First-principles data

[DFT (PBEsol)] Pd6AuLi (P4/mmm): bulk modulus B = 168 GPa
[HSE06 hybrid DFT] cubic LiMgPtBi (F4̄3m): lowest optical phonon frequency at Γ (imaginary shown as negative) = 75.15 1/cm
[PET-OMat-S (machine-learned potential)] orthorhombic ordered Hf₁.₅Ti₀.₅Ir₃ (Amm2): lowest optical phonon frequency at Γ (imaginary shown as negative) = -37.84 1/cm
[r2SCAN meta-GGA] tetragonal Ag₄Al₃ (I4mm), +2.4% equibiaxial strain in (001), other strain components zero: strain-induced change in total energy = 12.38 meV/atom, average in-plane stress (tensile positive) = 4.536 GPa
[SG4] orthorhombic TaRu₄Al₃ (Cmmm): calculated Eg = 0.00 eV
[DFT (PBEsol)] monoclinic In₂Al₂P₃Sb (Cm): lowest optical phonon frequency at Γ (imaginary shown as negative) = 34.06 1/cm
[r2SCAN meta-GGA] tetragonal AgBGeO₄ (I4̄): conduction-band effective mass = 0.40 m_0
[AM05] monoclinic MoZrW₂C₄ (P2/m) (remark: doubtful: it includes the strain energy of another functional's geometry): formation energy from the elements = -0.14 eV atom⁻¹
[HSE12s] orthorhombic ZrTi₂MoZn₂ (Cmmm), -1.5% uniaxial deformation along [001]: calculated Eg = 0.00 eV
[PET-OMAD-S (machine-learned potential)] orthorhombic NbPdSi (Pnma), (001) plane strained biaxially by +1%: mean atomic volume = 15.0 Å3/atom
[SG4] tetragonal BaTa₄C₆ (P4/mmm), -1% uniaxial deformation along [110]: mean atomic volume = 14.7 Å3/atom
[r2SCAN meta-GGA] MnRh2Ga (Fm-3m): Debye temperature from elastic constants = 423.0 K
[DFT (PBEsol)] Ba2ScBiO6 (Fm-3m): mean atomic volume = 14.6 Å3/atom
[r2SCAN meta-GGA] B1 CdO, (001) plane strained biaxially by +2%: crystallographic density Dx = 7.922 g/cm3, mean nearest-neighbour (NN) spacing = 2.318 Å, shortest Cd–X distance (X in the first shell) = 2.318 Å, longest Cd bond length in the first coordination shell = 2.409 Å, lattice strain perpendicular to the (001) planes = -1.867 %; vs measured: unstrained CdO (rock-salt, Fm-3m): density = 8.15 g/cm³
[HSE06+D3] monoclinic C₂₆H₁₂F₂N₂O₄ (P2₁/c) (remark: doubtful: two programs disagree under rVV10): length of lattice vector a = 15.88 Å, c-axis lattice parameter = 7.125 Å; vs measured: a = 16.538, b = 8.393, c = 7.205 Å (single crystal, 295 K, single-crystal X-ray diffraction, on the paper's own axes)
[HSE06 hybrid DFT] tetragonal Cs₃FeS₄ (I4/mmm) (remark: not the ground state): formation energy from the elements = -0.71 eV atom⁻¹
[PBEsol+DMFT] monoclinic RbKMoCl₄Br₂ (C2), -1.2% uniaxial deformation along [001]: maximum PM-phase persistent d-shell moment = 1.874 μB, largest instantaneous d-electron local moment = 2.287 μB
[DD-r2SCANH] Li3AgH4Se4 (P2): calculated direct band gap = 4.348 eV
[r2SCAN meta-GGA] tetragonal ZnGeAs₂ (P4̄m2): mean atomic volume = 22.6 Å3/atom; vs measured: ZnGeAs2 (I-42d): volume = 22.40 Å³/atom (diffraction)
[r2SCAN+D3(BJ)] triclinic C₂Cl₁₆Si₆ (P1̄), under an applied pressure of 4.5 GPa (remark: without LO-TO splitting): top zone-centre optical mode = 920 1/cm
[r2SCAN meta-GGA] cubic LuGa₃ (Pm3̄m): formation energy from the elements = -0.51 eV atom⁻¹; vs measured: formation enthalpy = -209 kJ/mol (high-temperature direct synthesis calorimetry)
[r2SCAN meta-GGA] hexagonal Y₃Ni₂Ag₃ (P6̄2m), (0001) plane strained biaxially by +1%: strain-induced change in total energy = 1.777 meV/atom, average in-plane stress (tensile positive) = 1.197 GPa
[HSE06+D3(BJ)] Zr4Ta4TeSe3 (I4mm): formation energy from the elements = -0.90 eV atom⁻¹
[DFT-LDA] cubic K₂BiRuO₆ (Fm3̄m) (remark: doubtful: it includes the strain energy of another functional's geometry): formation energy from the elements = -1.49 eV atom⁻¹
[DFT (PBEsol)] monoclinic NaBiTi₂O₆ (C2/c): lowest optical phonon frequency at Γ (imaginary shown as negative) = 31.92 1/cm, ε∞ (isotropic average) = 4.462, isotropically averaged refractive index n(λ → ∞) = 2.112; vs measured: NaBiTi2O6 (alloy, R3c): refractive index = 2.321 (film, transmission fringes)
[r2SCAN+rVV10] TiWS3Se (R3m): density of electronic states g(E) within roughly 0.2 eV on either side of the Fermi level = 0.345 states/eV per atom
[r2SCAN meta-GGA] cubic URe₂ (Fd3̄m) (remark: doubtful): formation energy from the elements = 0.05 eV atom⁻¹
[r2SCAN+D3(BJ)] monoclinic C₂H₁₂F₆N₆Ti (C2/m), +2.4% equibiaxial strain in (001), other strain components zero: strain-induced change in total energy = 2.778 meV/atom, average in-plane stress (tensile positive) = 1.811 GPa
[r2SCAN meta-GGA] InSb (Pmna), -1.5% uniaxial strain along [001]: length of lattice vector a = 5.860 Å, unit-cell parameter b = 24.59 Å, c-axis lattice parameter = 3.111 Å, crystallographic density Dx = 7.009 g/cm3, mean nearest-neighbour (NN) spacing = 3.055 Å, shortest Sb–X distance (X in the first shell) = 3.027 Å; vs measured: unstrained InSb (F-43m): density = 5.78 g/cm³ (300 K)
[r2SCAN meta-GGA] trigonal Sr₃Pb₃N₂Bi₂ (P3̄m1), under an applied pressure of 3 GPa: relative volume variation = -6.973 %
[HSE06+D3(BJ)] monoclinic AsFCl₂ (Cm), under an applied pressure of 4 GPa: calculated Eg = 3.89 eV
[MACE-MPA-0 (machine-learned potential)] tetragonal TaPd₄ (I4/m): mean atomic volume = 15.6 Å3/atom